Computed values

compound	symmetry	functional	remark	magnetic moment [μB per atom]	measured
C40 NbSi<sub>2</sub>	-	HSEsol	-	0.00	-
szomolnokite (FeSO4·H2O)	C2/c	BEEF-vdW	in its own antiferromagnetic order	0.00	-
CdCl2-type FeCl<sub>2</sub>	-	r2SCAN+U+rVV10	in its own antiferromagnetic order	0.00	saturation moment per atom = 1.467 μB (single crystal, in a saturating field, 4.2 K, saturation magnetisation above the metamagnetic transition)
Y-211 (CuY<sub>2</sub>BaO<sub>5</sub>)	-	RPBE	in its own antiferromagnetic order	0.00	-
skutterudite Os<sub>4</sub>LaSb<sub>12</sub>	-	r2SCAN+D4	-	0.00	-
rhodochrosite (MnCO3)	R-3c	HSE	in its own antiferromagnetic order	0.00	-
Fe<sub>3</sub>Y	R-3m, no. 166	LDA	-	1.07	saturation moment per atom = 1.31 μB
Au<sub>2</sub>Hf	I4/mmm, no. 139	B3LYP	-	0.00	-
beta-FeB	Pnma, no. 62	PBE+D3	-	0.57	saturation moment per atom = 0.56 μB (FeB type, bulk magnetic measurements)
dhcp La	P6<sub>3</sub>/mmc, no. 194	PBE+D3	-	0.00	-
Ni2MnIn	Fm-3m	optB86b-vdW	-	1.04	saturation moment per atom = 1.085 μB (low-temperature magnetization)
Ni2ZrAl	Fm-3m	r2SCAN+rVV10	-	0.00	-
GdNi	Cmcm	BEEF-vdW	in its own antiferromagnetic order	0.00	saturation moment per atom = 3.7 μB (bulk magnetization)
Co<sub>3</sub>Nb	P6<sub>3</sub>mc, no. 186	revTPSS	-	0.61	Co3Nb (C15, Fd-3m): saturation moment per atom = 0.128 μB
hexagonal InSc<sub>3</sub>	-	LDA	-	0.21	saturation moment per atom = 0.0338 μB
CrOCl	Pmmn, no. 59	r2SCAN0	-	1.00	-
L12 Pd<sub>3</sub>Y	-	r2SCAN+D3	-	0.00	-
orthorhombic FeYO<sub>3</sub>	-	BLYP	in its own antiferromagnetic order	0.00	-
rock-salt VN	Fm-3m	PBE+D3	-	0.00	-
1T-CrTe<sub>2</sub>	-	LAK	in its own antiferromagnetic order	0.00	saturation moment per atom = 0.5667 μB
La4FeSb2Se10	Pbcm	LDA	in its own antiferromagnetic order	0.00	-
W<sub>2</sub>YbLiO<sub>8</sub>	P2/c, no. 13	RPBE	-	0.08	-
V<sub>5</sub>Si<sub>3</sub>	I4/mcm, no. 140	vdW-DF2	-	0.00	-
B2 CoZr	Pm-3m, no. 221	r2SCAN+D4	-	0.49	-
LiEuPSe4	Ama2	vdW-DF2	in its own antiferromagnetic order	0.00	-
Al<sub>2</sub>Mn<sub>3</sub>Si<sub>3</sub>O<sub>12</sub>	Ia-3d, no. 230	vdW-DF3-opt2	in its own antiferromagnetic order	0.00	-
Mn<sub>2</sub>BaSb<sub>2</sub>	I4/mmm, no. 139	HSE	in its own antiferromagnetic order	0.00	-
bcc V	-	revTPSS	-	0.00	-
L12 FePd3	Pm-3m	r2SCAN-L	-	1.08	saturation moment per atom = 1.09 μB (Cu3Au type, 0 K, ordered state)
Cr	Im-3m	B3LYP	in its own antiferromagnetic order	0.00	-
tetragonal Mn<sub>2</sub>Sb	P4/nmm, no. 129	HSEsol	-	0.30	saturation moment per atom = 0.624 μB
Pt<sub>3</sub>Co	Pm-3m, no. 221	B3LYP	-	0.88	saturation moment per atom = 0.7 μB